DFT results

Compound  Space group  System  Theory  Result  observed
NbVCN  Pmm2, orthorhombic  -  DFT (PBE)  calculated density 6.963 g/cm3; mean nearest-neighbour distance 2.159 Å; length of lattice vector a 2.772 Å; b-axis lattice constant 2.917 Å; unit-cell edge length c 5.011 Å; mean distance d_avg of the 6 nearest atoms from the V site 2.148 Å  -
ZrI4  P2/c  -  r2SCAN+D3(BJ)  calculated density 4.809 g/cm3; mean nearest-neighbour distance 2.781 Å; length of lattice vector a 7.268 Å; b-axis lattice constant 8.458 Å; unit-cell edge length c 7.099 Å; β (conventional cell) 108.6 degrees  density = 4.793 g/cm³ (monoclinic)
ordered Sc0.75Ga0.25N  P4/mmm, tetragonal  -  DFT (PBE)  calculated density 4.859 g/cm3; mean nearest-neighbour distance 2.189 Å; length of lattice vector a 3.164 Å; unit-cell edge length c 8.896 Å; mean distance d_avg of the 6 nearest atoms from the Ga site 2.218 Å  -
CrMoB8  C2/m, monoclinic  -  DFT (PBEsol)  calculated density 4.959 g/cm3; mean nearest-neighbour distance 1.825 Å; length of lattice vector a 7.425 Å; b-axis lattice constant 2.889 Å; unit-cell edge length c 7.401 Å; β (conventional cell) 98.49 degrees  -
Zr2CrB2  P4/mbm, tetragonal  spins alternating (100) planes  DFT (PBE)  calculated density 6.481 g/cm3; mean nearest-neighbour distance 2.243 Å  -
PbSc2ZrO6  R32, rhombohedral  -  DFT (PBEsol)  calculated density 6.349 g/cm3; mean nearest-neighbour distance 2.051 Å; length of lattice vector a 5.647 Å; unit-cell edge length c 13.76 Å; mean distance d_avg of the 3 nearest atoms from the Pb site 2.402 Å  -
Pb6OSe5  C2/m, monoclinic  -  DFT (PBE)  calculated density 8.108 g/cm3; mean nearest-neighbour distance 2.873 Å; length of lattice vector a 22.19 Å; b-axis lattice constant 4.332 Å; unit-cell edge length c 7.461 Å; β (conventional cell) 109.2 degrees  -
Ba2FeWO6 double perovskite  Fm-3m, cubic  -  DFT (PBEsol)  calculated density 7.745 g/cm3; mean nearest-neighbour distance 2.141 Å; length of lattice vector a 8.059 Å; mean distance d_avg of the 6 nearest atoms from the Fe site 2.084 Å  a = 8.135 Å (diffraction)
Co2CuAl2  P3m1, trigonal  -  DFT (PBEsol)  calculated density 6.086 g/cm3; mean nearest-neighbour distance 2.355 Å; length of lattice vector a 3.934 Å; unit-cell edge length c 4.792 Å; mean distance d_avg of the 11 nearest atoms from the Co site 2.482 Å  -
Cd4Bi6ICl  C2, monoclinic  -  r2SCAN meta-GGA  calculated density 7.181 g/cm3; mean nearest-neighbour distance 2.825 Å; length of lattice vector a 8.891 Å; b-axis lattice constant 10.74 Å; unit-cell edge length c 9.264 Å; β (conventional cell) 102.8 degrees  -
stishovite (SiO2)  P4_2/mnm, tetragonal  -  DFT (PBEsol)  calculated density 4.234 g/cm3; mean nearest-neighbour distance 1.765 Å; length of lattice vector a 4.195 Å; unit-cell edge length c 2.678 Å; shortest interatomic distance involving Si 1.765 Å  density = 4.28 g/cm³ (stishovite, ambient conditions), a = 4.18, c = 2.66 Å (stishovite, 298 K)
Mg14GaSb  P-6m2, hexagonal  -  DFT (PBE)  calculated density 2.457 g/cm3; mean distance d_avg of the 12 nearest atoms from the Ga site 3.146 Å  -